Q: What does r²SCAN give for AgF (argentous fluoride) (P6$_3$/mmc)?
A: The E$_f$ is -1.16 eV per atom.
Measurements on AgF (Fm-3m) find a formation enthalpy of -205 kJ/mol (at 298 K, from a thermochemical table).

Q: What does r²SCAN+rVV10 give for MgAl2Cl8 (C2/c)?
A: The E$_f$ is -1.94 eV per atom.

Q: What does r²SCAN give for In2Sn2O7 (Fd-3m)?
A: The E$_f$ is -1.76 eV per atom.

Task: estimate the r²SCAN+rVV10 result for RbCu$_2$Br$_3$ (Cmcm).
Answer: E$_f$ -0.90 eV per atom

Task: estimate the r²SCAN result for BaY$_2$PdO$_5$ (P4/mbm).
Answer: E$_f$ -2.96 eV per atom

Task: estimate the r²SCAN+rVV10 result for Tl$_6$HgBr$_8$ (R$\bar{3}$).
Answer: E$_f$ -0.85 eV per atom

Task: estimate the r²SCAN+U result for LaNiTeO6 (C2, no. 5).
Answer: E$_f$ -1.98 eV per atom

Q: What does r²SCAN give for YAuOSe (P4/nmm)?
A: The E$_f$ is -2.01 eV per atom.

Task: estimate the r²SCAN+rVV10 result for Na2Pt(OH)6 (P-3).
Answer: E$_f$ -1.22 eV per atom

Task: estimate the r²SCAN+rVV10 result for AgAl$_3$As$_2$Te$_2$ (P$\bar{4}$m2).
Answer: E$_f$ -0.47 eV per atom

Q: What does r²SCAN give for Cu2CdSiS4 (I-42m)?
A: The E$_f$ is -0.64 eV per atom.

Task: estimate the r²SCAN result for YWN3 (Cmcm).
Answer: E$_f$ -1.20 eV per atom

Q: What does r²SCAN give for YSiO (R-3m)?
A: The E$_f$ is -2.37 eV per atom.

Task: estimate the r²SCAN result for KCd$_4$P$_3$ (R$\bar{3}$m).
Answer: E$_f$ -0.31 eV per atom

Q: What does r²SCAN give for Tl$_2$SnF$_6$ (P$\bar{3}$m1)?
A: The E$_f$ is -2.46 eV per atom.

Q: What does r²SCAN+rVV10 give for ScSbSe$_3$ (R3m)?
A: The E$_f$ is -1.09 eV per atom.

Task: estimate the r²SCAN result for Eu$_2$H$_3$Br (P$\bar{3}$m1).
Answer: E$_f$ -1.12 eV per atom

Q: What does r²SCAN give for Ca$_4$OCl$_6$ (P6$_3$mc)?
A: The E$_f$ is -2.85 eV per atom.

Q: What does r²SCAN give for Ba$_2$SrF$_6$ (Immm)?
A: The E$_f$ is -4.19 eV per atom.

Task: estimate the r²SCAN result for CuCd$_2$InS$_4$ (I$\bar{4}$2m).
Answer: E$_f$ -0.71 eV per atom

Q: What does r²SCAN give for CaCuMg$_{30}$O$_{32}$ (P4/mmm)?
A: The E$_f$ is -2.89 eV per atom.

Task: estimate the r²SCAN result for Li2PO2N (Cmc21).
Answer: E$_f$ -2.05 eV per atom

Task: estimate the r²SCAN result for 1:2 ordered perovskite barium zinc tantalum oxide.
Answer: E$_f$ -3.11 eV per atom

Task: estimate the r²SCAN+rVV10 result for Tl$_2$TiTeO$_6$ (R3).
Answer: E$_f$ -1.76 eV per atom

Q: What does r²SCAN give for NaP (sodium monophosphide) (P2$_1$2$_1$2$_1$)?
A: The E$_f$ is -0.51 eV per atom.

Task: estimate the r²SCAN result for ZnPdPt$_2$O$_6$ (Cmmm).
Answer: E$_f$ -0.86 eV per atom

Task: estimate the r²SCAN result for CsZn4As3 (P4/mmm, no. 123).
Answer: E$_f$ -0.41 eV per atom

Q: What does r²SCAN give for CaAg$_2$MgF$_6$ (P2$_1$/c)?
A: The E$_f$ is -2.86 eV per atom.

Q: What does r²SCAN give for Sr$_4$ZrN$_4$ (P$\bar{1}$)?
A: The E$_f$ is -1.13 eV per atom.

Task: estimate the r²SCAN result for Bi$_{14}$O$_{16}$(SO$_2$)(SO$_4$)$_4$ (C2).
Answer: E$_f$ -1.39 eV per atom

Task: estimate the r²SCAN+U result for Sr$_4$Fe$_3$MoO$_{12}$ (P4/mmm).
Answer: E$_f$ -2.45 eV per atom

Task: estimate the r²SCAN+rVV10 result for NiTe (nickel monotelluride) (R$\bar{3}$m).
Answer: E$_f$ -0.18 eV per atom
When NiTe (P63/mmc) is measured, the formation enthalpy is -39 kJ/mol (298 K).